Crystal; Space group; Case; Theory; V/N [A^3/atom]; experiment
Ta-Au compound TaAu; P4/nmm; +1.2% uniaxial strain along [100]; PET-OMAD-S (machine-learned potential); 17; -
mercury molybdenum oxide HgMoO₄; C2/c; -2.4% biaxial strain in the (100) plane; r²SCAN+SOC; 13; unstrained HgMoO4 (C2/c): volume 13.58 Å³/atom (diffraction)
ZnSbO₂F; P2₁/m; -; rVV10; 14; -
Ni-Al-Ga compound NiAl₄Ga; P4/mmm; -; TM; 16; -
Al₄PAs₂Sb; P-42m; -; PET-OMAD-S (machine-learned potential); 24; -
Pt2Mo-type MoNi₂; Immm; -; HSE06 hybrid DFT; 12; -
Ca-In-Al compound Ca₃In₂Al; Cmmm; -; DFT (PBEsol); 26; -
molybdenum tungsten germanide MoWGe₄; Cmmm; -; optB86b-vdW; 15; -
TeSe₂; C2/m; -; HSE06+D3(BJ); 26; -
NaAlNH; P6₃mc; -; CAM-B3LYP; 11; -
Ir-Cu-Al compound IrCu₂Al₃; P-3m1; -; HSE03+SOC; 13; -
YAlCO; R-3m; -; DFT (PBEsol); 13; -
aluminum nitride AlN; R3m; -; PBEsol+D3(BJ); 10; AlN (P63mc): volume 10.43 Å³/atom (diffraction)
francium gold copper selenide FrAu₂CuSe₂; C2/m; -1% uniaxial strain along [010]; DFT (PBEsol); 31; -
vanadium indium zinc carbide V₄InZnC₂; P-6m2; -; HSE03; 12; -
Mg₃Zn₃S₂Te₄; P3m1; -; HISS; 27; -
Ge₃Si₄; R3m; -; DFT (PBEsol); 21; -
V-W compound VW₂; I4/mmm; -; HSE06 hybrid DFT; 15; -
Nb2W3Mo4; P-3m1; -0.5% biaxial strain in the (0001) plane; PET-MAD-S 1.6 (machine-learned potential); 16; -
rock-salt SnP; Fm-3m; -; PET-OMAD-S (machine-learned potential); 21; -
KClF₂; R-3m; -; DFT (PBEsol); 23; -
Cu-Zn-Pd compound Cu₂ZnPd; Fm-3m; -; DFT (PBEsol); 13; -
Pd-Au-In compound PdAuIn₂; Immm; -; optPBE-vdW; 20; -
barium zinc germanide BaZnGe; P6₃/mmc; +2.4% biaxial strain in the (0001) plane; MACE-MPA-0 (machine-learned potential); 29; unstrained BaZnGe (P63/mmc): volume 27.68 Å³/atom (diffraction)